First-principles data

PBEsol gives tetragonal GaNiZr4 (I422, tetragonal) a wavenumber of the lowest-lying optical phonon at the Brillouin zone centre (negative if imaginary) of -33.79 cm^-1.
r2SCAN predicts that rhombohedral AlB3As4 (R3m, rhombohedral) (at 10 GPa) has an a-axis length of 3.428 angstrom, a lattice parameter c of 34.59 angstrom, a density ρ of 5.083 g/cm3, a mean nearest-neighbour (NN) spacing of 2.066 angstrom, a shortest As–X distance (X in the first shell) of 2.026 angstrom and a first-shell As bond distance (max.) of 2.266 angstrom.
mBEEF predicts that tetragonal AgPtSr2N (P4/mmm, tetragonal) has a DOS within ~0.2 eV of EF of 0.363 states/eV per atom.
PET-OMAD-S (machine-learned potential) gives TiNb2WN4 (P3m1) a heat of formation of -1.2 eV/atom.
LDA gives orthorhombic LuSi (Cmcm, orthorhombic) (same cell size and shape as HfSi) (remark: doubtful) an average vF of 4.049 10⁵ m/s.
HISS predicts that tetragonal Cu2Nb3 (I4/mmm, tetragonal) has a DOS within ~0.4 eV of EF of 0.424 states/eV per atom.
r2SCAN predicts that tetragonal AlCd2AgSe4 (I-42m, tetragonal) has a calculated Eg of 1.3 eV.
r2SCAN+rVV10 predicts that tetragonal AlRh2Mo (P4/mmm, tetragonal) (remark: doubtful: the average over energy may be far from the value at the Fermi level itself, and can even change the other way) has a DOS within ~0.2 eV of EF of 0.330 states/eV per atom and an average vF of 5.839 10⁵ m/s.
MACE-MPA-0 (machine-learned potential) predicts that ilmenite-type ZnSiO3 (uniaxial strain ∥ [1-100]: -1.5%) (remark: without LO-TO splitting) has a top zone-centre optical mode of 760 cm^-1.
HSE06 predicts that trigonal HfNb2TaC4 (P3m1, trigonal) has a mean atomic volume of 14 Å3/atom.
r2SCAN gives w-InN a mean atomic volume of 16 Å3/atom. When InN (P63mc) is measured, the volume is 15.39 Å³/atom (diffraction).
PBEsol+D3(BJ) predicts that rhombohedral BiLi2Rb (R-3m, rhombohedral) has a heat of formation of -0.5 eV/atom.